DFT results

Compound; Space group; System; Theory; Remark; Computed VBM–CBM gap [eV]; measured
AgCaTeCl; C2/m; -; HSE06+D3(BJ); -; 2.6; -
(11-20) Rh3Cr surface; P-6m2; 8.0 Å film; HSE; -; 0.0; -
(010) TiSi2-type Al2Ru surface; -; 6.0 Å film; TASK; -; 0.0; bulk Al2Ru (Fddd): band gap 0.3 eV (polycrystal, 95% dense, Arrhenius fit of resistivity above 500 K)
AlTa3; Cmcm; -; LDA; -; 0.0; AlTa3 (phase not stated): band gap 0 eV (metallic, no gap)
ordered In0.25Al0.75P0.5As0.5; Amm2; -; HSE; -; 1.6; -
(110) PdRb2F3Br surface; Amm2; 5.4 Å film; HSE; doubtful: the cells may differ in a second way, such as a distortion that only some of them made, so their differences needn't come from the stated change; 3.4; -
W3Te4; -; (10-11) film, about 14 Å thick, with S for the outermost Te; HSE12s; -; 0.0; -
TaTe3; P2_1/m; sheet, 2 layers; HSE06+D3(BJ); -; 0.0; -